DFT results

Y₄SbS₂ [#63] by r²SCAN → theoretical band gap 0.0 eV
Cs₄ZrTe₄ [#15] by HSE → theoretical band gap 3.0 eV
Na32Mn7HfO32 [P1] by r²SCANh → theoretical band gap 1.9 eV
B1 lead monotelluride by QSGW → theoretical band gap 1.3 eV [measured: band gap 0.31 eV (rock salt, 300 K)]
ZrW2O8 [P-3m1] by G0W0 with spin-orbit coupling → theoretical band gap 5.6 eV [measured: ZrW2O8 (P213): band gap 4.0 eV]
BaPt [#194] by r²SCAN → theoretical band gap 0.0 eV
wurtzite AlN [P63mc] by GW (G0W0 from r²SCAN) → theoretical band gap 6.4 eV [measured: band gap 6.2 eV (2H, direct)]
Sc₁₅OsMo₈O₄₈ [#42] by HSE → theoretical band gap 0.6 eV
Y₈CrNi₈Bi₇ [#216] by HSE → theoretical band gap 0.0 eV
K₃I₂Br [#164] by HSE → theoretical band gap 4.9 eV
BaGa₂SiSe₆ [#1] by HSE06 with spin-orbit coupling → theoretical band gap 3.1 eV [measured: BaGa2SiSe6 (alloy, R3): band gap 2.88 eV]
Na₂Ca₂(CO₃)₃ [#38] by HSE → theoretical band gap 6.7 eV [measured: optical gap 6.05 eV (powder, UV cutoff edge in diffuse reflectance)]
Ti3VO8 [C222] by r²SCAN+U → theoretical band gap 1.3 eV
Mg₂ZnTe₃ [#9] by HSE → theoretical band gap 2.9 eV
monoclinic Sr₂ScSbO₆ by evGW0 → theoretical band gap 6.9 eV
KAg₃Ta₁₂O₃₂ [#16] by HSE → theoretical band gap 3.9 eV
K2MgZnF6 [Fm-3m] by HSE → theoretical band gap 8.3 eV
BeGeP2 [I-42d] by evGW0 → theoretical band gap 1.9 eV
Tl₆PbI₈ [#148] by HSE → theoretical band gap 3.2 eV
FeCo₄Al [#129] by r²SCAN → theoretical band gap 0.0 eV
La₂Pd₄GaGe₃ [#99] by r²SCAN → theoretical band gap 0.0 eV
Sc₄Sb₃Se [#166] by r²SCAN+rVV10 → theoretical band gap 0.0 eV
MgHfAu₄ [#12] by r²SCAN → theoretical band gap 0.0 eV
rucklidgeite (PbBi2Te4) [R-3m] by r²SCAN+rVV10 → theoretical band gap 0.8 eV [measured: band gap 0.23 eV (an indirect gap, at 17 K, by angle-resolved photoemission, on a single crystal)]